formula	space group	case	observed	theory	remark	result
AgF₃Pd	Imma, orthorhombic	-	-	HSE	-	calculated bandgap 3.39 eV
B₂CaHfO₆	Pmn2₁, orthorhombic	-	-	GGA-PBE	-	E_form -2.78 eV per atom
CaBr2	R-3m	-	CaBr2 (Pnnm): volume = 32.74 Å³/atom (diffraction)	r2SCAN+rVV10	-	mean atomic volume 32.2 Å³/atom
LaMn₄Y	F4̄3m, cubic	-	-	r²SCAN	-	magnetic moment 0.00 Bohr magnetons per atom
MnO(OH)	P21	-	-	r2SCAN+U	-	calculated E_g (direct) 0.76 eV
NaORb₃	Pm3̄m, cubic	-	-	r²SCAN	-	E_form -0.53 eV per atom
HfPt₂Th	P2₁/m, monoclinic	nonmagnetic calculation	-	r²SCAN	-	density ρ 15.44 g/cc; cohesive energy per atom 7.16 eV per atom; electronic DOS g(E_F) 0.55 per eV per atom
IrRhThZn	P4/nmm, tetragonal	-	-	r²SCAN	-	magnetic moment 0.00 Bohr magnetons per atom
CrCuF₆	P1̄, triclinic	-	-	HSE	-	E_form -2.31 eV per atom
LiNOSi	Iba2, orthorhombic	-	-	r²SCAN	-	magnetic moment 0.00 Bohr magnetons per atom
CsO₈OsP₂	C2/m, monoclinic	-	-	r²SCAN	-	magnetic moment 0.00 Bohr magnetons per atom
As₂CsRh₂	I4/mmm, tetragonal	-	-	r2SCAN+rVV10	-	density ρ 6.92 g/cc; energy relative to the most stable decomposition products -138 meV/atom; cohesive energy per atom 4.43 eV per atom; electronic DOS g(E_F) 0.28 per eV per atom
NaOH·3H₂O	Cmc2₁, orthorhombic	-	-	r2SCAN+rVV10	-	mean atomic volume 7.4 Å³/atom
CsH2PO4	Fdd2	-	-	r²SCAN	-	magnetic moment 0.00 Bohr magnetons per atom
O₄Pr₄Se₃	Amm2, orthorhombic	-	-	GGA-PBE	4f moments left out	magnetic moment 0.00 Bohr magnetons per atom
LiORb	Pnma, orthorhombic	-	-	GGA-PBE	-	density ρ 3.38 g/cc; energy relative to the most stable decomposition products -5 meV/atom; cohesive energy per atom 3.21 eV per atom
LaP₁₂Rh₄	Im3̄, cubic	-	-	r²SCAN	-	E_form -0.72 eV per atom
CoSSe	Pmn2₁, orthorhombic	-	-	r²SCAN	-	largest atomic magnetic moment 1.09 μ_B; saturation magnetic polarisation J_s 0.24 T; absolute spin polarisation at the Fermi level 100 %; FM stabilisation energy against the most favourable competing order 63 meV per magnetic atom
LiNSr	P4₂/mmc, tetragonal	-	-	r²SCAN	-	density ρ 3.34 g/cc; energy relative to the most stable decomposition products -15 meV/atom; cohesive energy per atom 3.33 eV per atom
CeMo₂O₇	I4/mmm, tetragonal	-	-	r2SCAN+U	-	mean atomic volume 12.6 Å³/atom
SbBO3	Pna21	compare: mixture	-	RPBE	-	RPBE equilibrium volume 18.92 Å³/atom; formation energy computed using the RPBE functional -1.717 eV per atom
Co₆Mn	R3̄, rhombohedral	-	-	r²SCAN	-	magnetic moment 2.04 Bohr magnetons per atom
BGGSe (BaGa₂GeSe₆)	P1, triclinic	-	-	r2SCAN+rVV10	-	mean atomic volume 26.5 Å³/atom
Sb2PoTe2	R-3m	-	-	r2SCAN+D4	-	density ρ 6.95 g/cc; energy relative to the most stable decomposition products 19 meV/atom